PET-OMat-S (machine-learned potential) gives Sn substituting for Pb in cotunnite (PbCl2) (space group Pnma) (1 in 8) a substitution energy of 0.5 eV.
LDA (VWN) gives the (111) surface of Cr (space group Im-3m) (6.5 Å film) an electronic DOS in a window of about ±0.2 eV centered on the Fermi energy of 1.314 states/eV per atom.
MACE-MPA-0 (machine-learned potential) gives a V_{In}× center in Y2ScInN4 (space group I4/mmm) (32-atom cell, from the pure elements) a defect formation enthalpy ΔH_f of 3.2 eV.
PBE gives Hf4SiGe3O16 (space group P-43m) a formation energy referenced to the F-43m phases of HfSiO4 and HfGeO4 of 1.567 meV/atom.
PBEsol gives the (100) facet of Cd2ZnS3 (space group C2) (18.0 Å film) an electron affinity of 4.5 eV.
PBE predicts that the (11-20) surface of SrGe2 (space group P-3m1) (6.3 Å film) has a surface energy σ of 0.6 J m-2.
PBEsol gives the (100) surface of AgCu2Sn (space group Pmn21) (6.7 Å film) a mean distance to the closest neighbouring atom of 2.673 Å, a slab thickness between the outermost nuclei of 4.878 Å and a minimum atomic pair distance r_min of 2.624 Å.
PBE gives a Te_{Se}× center in a sheet of WSeTe (36-atom cell) (remark: doubtful) an ionization energy of 5.2 eV.
PBE+D3(BJ) gives a sheet of 2H-TaS2 (space group P63/mmc) (2 layers) an E_vac − E_F of 6.0 eV. In the lab, TaS2 (P63/mmc) shows a work function of 5.6 eV.
LDA gives a sheet of ScPd5I2 (space group I4/mmm) (2 layers) a cleaving energy of 0.3 J m-2.
PBEsol gives a Nd_{La} center in Mg3La (space group Fm-3m) (1 in 8) (remark: doubtful) a substitution energy of 0.2 eV.
r²SCAN predicts that the (010) surface of CoNiGeSi (space group Pmn21) (5.3 Å film) has an E_vac − E_F of 4.8 eV.